With r2SCAN+D3(BJ), we obtain for triclinic C₂H₇N₃S₂ [P1̄] a me* of 1.65 m_e.

Calculations on monoclinic C₂₈H₁₀F₈Se₄ [P2₁/c] with optB88-vdW (remark: doubtful: the result may owe much to the strain of another method's geometry) yield a me* of 4.68 m_e.

Calculations on MoH3F3 [R3m] (at 4 GPa) with HSE06+D3 yield a me* of 2.52 m_e.

Calculations on monoclinic mercurous sulfate (Hg₂SO₄) [P2/c] with LDA+U yield a me* of 0.36 m_e.

With GLLB-SC, we obtain for triclinic C₈H₂₆Al₂N₄ [P1̄] (P = 6 GPa) a me* of 1.43 m_e.

As measured, In0.5Ga0.5P (alloy, F-43m) has an electron mass of 0.092 m_e (film, optically detected cyclotron resonance). Calculations on trigonal ordered In₀.₅Ga₀.₅P [P3m1] (-0.75% biaxial strain parallel to (0001)) with GLLB-SC yield a me* of 0.12 m_e.

Calculations on hexagonal AgLiC₂ [P6̄m2] with PBEsol yield a me* of 0.30 m_e.

Calculations on monoclinic AlGa₂P₃ [Cm] (+2% biaxial strain parallel to (010)) with PBEsol yield a me* of 0.28 m_e.

With rev-vdW-DF2, we obtain for trigonal PtHfS₃Te [P3m1] (+4.5% [0001] uniaxial strain, lateral dimensions fixed) (remark: doubtful: the gap is so narrow that the bands may be inverted) a me* of 0.62 m_e.

Calculations on tetragonal ZnMg₂O₃ [I4/mmm] (+1% biaxial strain parallel to (100)) with LDA yield a me* of 0.28 m_e.

As measured, SiO2 (amorphous) has an electron mass of 0.5 m_e (film, tunnelling effective mass, thermally grown thin oxide, Fowler-Nordheim tunnelling). Calculations on orthorhombic tridymite (silica) [C222₁] (shear strain of +3.6% between the [001] and [100] directions) with GLLB-SC yield a me* of 0.60 m_e.

Calculations on InGa3Al4N8 [P3m1] (at 3 GPa) with GLLB-SC yield a me* of 0.34 m_e.